According to r²SCAN+rVV10, layered hexagonal (held flat) GaN with Sc on 8.33% of the cation sites (clamped to the wurtzite phase's (0001) plane at -3% biaxial strain, one quasi-random Ga44Sc4N48 cell) (remark: not checked against measurements) has a unit-cell edge length a of 3.109 Å and a unit-cell edge c of 5.838 Å. According to r²SCAN+rVV10, rock salt AlN with Sc on 45.8% of the cation sites (stress-free, one quasi-random Al26Sc22N48 cell) has a unit-cell edge length a of 4.272 Å. At the r²SCAN+rVV10 level, ZB GaN containing 4.17% calcium and 4.17% hafnium (cation basis) (zero pressure, one Ga44Ca2Hf2N48 SQS) (remark: not checked against measurements) shows a unit-cell edge length a of 4.538 Å. At the r2SCAN level, planar-constrained hexagonal h-Ga0.75Sc0.25N with 8.33% of the cations replaced by In (zero pressure, one Ga32Sc12In4N48 SQS) (remark: not checked against measurements) shows a unit-cell edge length a of 3.451 Å and a unit-cell edge c of 4.633 Å. According to LDA, cation-codoped polar orthorhombic Hf0.5Zr0.5O2 containing Gd (6.25% of cation sites) and Ta (6.25% of cation sites) (zero pressure, one Hf14Zr14Gd2Ta2O64 SQS) (remark: not checked against measurements) has a unit-cell edge length a of 5.206 Å, a lattice constant b of 5.013 Å and a unit-cell edge c of 5.029 Å. According to HSE06, polar orthorhombic (Pca2_1) ZrO2, Al on 12.5% of cation sites, Ti on 6.25% of cation sites, compensating O vacancies on 3.12% of O sites (zero pressure, one Zr26Al4Ti2O62 SQS) (remark: not checked against measurements; the polar phase is strongly distorted) has a unit-cell edge length a of 5.279 Å, a lattice constant b of 4.987 Å and a unit-cell edge c of 5.084 Å. At the PBEsol level, AlN:Hf,C (rock salt, Hf cation fraction 8.33%, C anion fraction 8.33%) (zero pressure, one Al44Hf4C4N44 SQS) (remark: not checked against measurements) shows a unit-cell edge length a of 4.121 Å. According to r²SCAN+rVV10, a (001) superlattice of rutile TiO2 and SnO2 (2 and 2 cation planes in turn, stress-free, space group P-421m, the ideal rutile cell's axes a ≤ b) (remark: not checked against measurements) has a unit-cell edge length a of 4.660 Å, a lattice parameter b of 4.660 Å, a cell parameter along the c axis of 3.093 Å and a V/f.u. of 33.57 Å^3. At the PBEsol level, rutile TiO2 with 1 Sc_Ti and 1 Li_i per 8-f.u. cell (most stable configuration found, cell and ions fully relaxed, P1 symmetry, ideal rutile axes (a ≤ b)) (remark: not checked against measurements) shows a unit-cell edge length a of 4.618 Å, a lattice parameter b of 4.752 Å, a cell parameter along the c axis of 2.953 Å, a V/f.u. of 32.39 Å^3 and a greatest deviation of any interaxial angle from 90° of 1.6 degrees. According to r2SCAN, layered hexagonal (held flat) GaN with Ca on 16.7% of the cation sites and Ta on 8.33% of the cation sites (stress-free, one quasi-random Ga36Ca8Ta4N48 cell) (remark: not checked against measurements) has a unit-cell edge length a of 3.468 Å and a unit-cell edge c of 4.652 Å. At the r2SCAN level, BaSn [Cmcm] (unit cell chosen so that c < a < b) shows a lattice parameter along the a axis of 5.373 Å, a lattice parameter b of 12.636 Å and a unit-cell edge length c of 4.708 Å. As measured, BaSn (Cmcm) has a = 5.31, b = 12.485, c = 4.65 Å (on the paper's own axes). According to r²SCAN+rVV10, wz-AlN containing Mg and Hf at overall cation-site fractions of 12.5% and 12.5%, with the dopants arranged in unbroken columns along [0001] (fully relaxed Al36Mg6Hf6N48 supercell) (remark: not checked against measurements) has a unit-cell edge length a of 3.206 Å and a unit-cell edge c of 4.992 Å. At the PBEsol level, planar-constrained hexagonal h-AlN with 8.33% of the cations replaced by Y (zero pressure, one Al44Y4N48 SQS) (remark: not checked against measurements) shows a unit-cell edge length a of 3.360 Å and a unit-cell edge c of 4.237 Å. According to LDA, layered hexagonal (held flat) AlN with Sc on 33.3% of the cation sites (clamped to the wurtzite phase's (0001) plane at +3% biaxial strain, one quasi-random Al32Sc16N48 cell) (remark: not checked against measurements) has a unit-cell edge length a of 3.343 Å and a unit-cell edge c of 4.293 Å. According to LDA, wurtzite AlN co-doped with Mg (12.5% of cation sites) and Ge (12.5% of cation sites) (zero pressure, one Al36Mg6Ge6N48 SQS) (remark: not checked against measurements) has a unit-cell edge length a of 3.121 Å and a unit-cell edge c of 4.997 Å. According to PBEsol, a rutile cell of 8 TiO2 formula units with 2 Ti replaced with Al and 1 O atom removed (energetically most favorable arrangement found, stress-free monoclinic cell (Cm), referred to ideal rutile axes with a ≤ b) (remark: not checked against measurements; a lower form of the rutile cell exists) has a unit-cell edge length a of 4.549 Å, a lattice parameter b of 4.549 Å, a cell parameter along the c axis of 2.948 Å, a V/f.u. of 30.48 Å^3 and a greatest deviation of any interaxial angle from 90° of 1.9 degrees. According to LDA, anatase-phase TiO2 with 2 Ti replaced by In and 2 O replaced by Cl in a cell of 8 formula units (lowest-energy ordering found, mechanically free, monoclinic Cm, ideal anatase axes chosen so that a ≤ b) (remark: not checked against measurements; the anatase cell is probably only metastable) has a unit-cell edge length a of 3.696 Å, a lattice parameter b of 4.715 Å, a cell parameter along the c axis of 9.296 Å, a V/f.u. of 40.47 Å^3 and a greatest deviation of any interaxial angle from 90° of 2.2 degrees. At the PBEsol level, Hf-doped rocksalt Al0.67Sc0.33N with Hf on 6.25% of cation sites and charge-compensating cation vacancies on 2.08% (zero pressure, one Al28Sc16Hf3N48 SQS) (remark: not checked against measurements) shows a unit-cell edge length a of 4.252 Å. According to LDA, Si-doped BaTiO3 perovskite (1 Si replacing Ti per 8 f.u.) (R3m, cell relaxed at zero pressure, pseudocubic frame with a ≤ b ≤ c) (remark: not checked against measurements; functionals give different space groups) has a unit-cell edge length a of 3.922 Å, a lattice parameter b of 3.922 Å, a cell parameter along the c axis of 3.922 Å, a V/f.u. of 60.32 Å^3 and an average bond angle at the anions bridging octahedra of 175.2 degrees. At the HSE06 level, wurtzite AlN with Ga on 8.33% of the cation sites and Lu on 8.33% of the cation sites (stress-free, one quasi-random Al40Ga4Lu4N48 cell) (remark: not checked against measurements) shows a unit-cell edge length a of 3.163 Å and a unit-cell edge c of 5.037 Å. According to r2SCAN, LiCu2Sn [P63/mmc] has a lattice parameter along the a axis of 4.281 Å and a unit-cell edge length c of 7.556 Å. Experiment gives LiCu2Sn (P63/mmc) a = 4.302, c = 7.618 Å (single crystal, 290 K, single-crystal X-ray diffraction). At the r2SCAN level, Ru9Zn7Sb8 [Fm-3m] shows a lattice parameter along the a axis of 11.904 Å. As measured, it has a = 11.906 Å (293 K, diffraction). According to r²SCAN+rVV10, layered hexagonal (held flat) ZnO with Mg on 50% of the cation sites, with the dopants filling whole columns along c (stress-free, Zn24Mg24O48 cell) (remark: not checked against measurements) has a unit-cell edge length a of 3.459 Å and a unit-cell edge c of 4.269 Å. At the r²SCAN+rVV10 level, anatase TiO2 with 1 Si for Ti in 8 formula units ((001) film at -2% biaxial strain, space group P-42m, the ideal anatase cell's axes a ≤ b) (remark: not checked against measurements; its symmetry isn't settled) shows a unit-cell edge length a of 3.657 Å, a lattice parameter b of 3.657 Å, a cell parameter along the c axis of 9.725 Å and a V/f.u. of 32.51 Å^3.